Formula & Symmetry & Case & Method & Remark & Calculated band gap [eV] & experimental value \\
\hline
YLuCd$_{2}$P$_{2}$O$_{2}$ & No. 10 & - & WC & - & 0.57 & - \\
alpha-PbO2-type GeO$_{2}$ & - & (010) in-plane biaxial strain of -3%, no out-of-plane cell relaxation & r²SCANh & - & 4.72 & unstrained GeO2 (rutile, P42/mnm): band gap = 4.68 eV \\
IrCu$_{3}$Al$_{4}$ & No. 123 & - & DFT-r2SCAN & - & 0.00 & - \\
Ag2ZnSnSTe3 & Cm & - & DFT-HSE06 & - & 0.44 & - \\
TeO$_{3}$ & No. 40 & - & MN12-SX & - & 3.01 & TeO3 (VF3-type rhombohedral (phase I, beta-TeO3), R-3c): band gap = 3.25 eV (powder) \\
ScHfPt$_{4}$Si$_{2}$ & No. 38 & - & DFT-r2SCAN & - & 0.00 & - \\
TaCo & No. 221 & under biaxial strain of -1% in the (001) plane & DFT-HSE06 & not the ground state & 0.00 & - \\
Nb3Ru4In & R-3m & -0.75% biaxial strain in the (0001) plane & rMS-RPBEl & - & 0.00 & - \\
ScGe$_{2}$BiTe$_{5}$ & No. 156 & (0001) in-plane biaxial strain of -3%, no out-of-plane cell relaxation & B1WC & - & 0.87 & - \\
Ag2TlNbO4 & I-42m & - & DFT-HSE06 & - & 3.44 & - \\
CaZnBiSb & No. 139 & - & DFT-HSE06 & - & 0.00 & - \\
AgCu & P4/mmm & -2.25% uniaxial strain along [110] & DFT-PBEsol & - & 0.00 & - \\
Mg2Cr2O7 & C2/m & spins parallel & DFT-r2SCAN & doubtful: the cell isn't fully relaxed & 0.43 & - \\
Sn$_{3}$S$_{2}$Se$_{2}$Te$_{2}$ & No. 156 & P3m1 ordering, 0% unlike pairs & HSE06+D3(BJ) & - & 0.00 & - \\
Rb3TaSe3Te & Cmc21 & - & HSE12s & - & 2.66 & - \\
Na$_{2}$ZnSnSe$_{4}$ & No. 121 & I$\bar{4}$2m ordering, 100% unlike pairs & HSEsol & - & 2.31 & - \\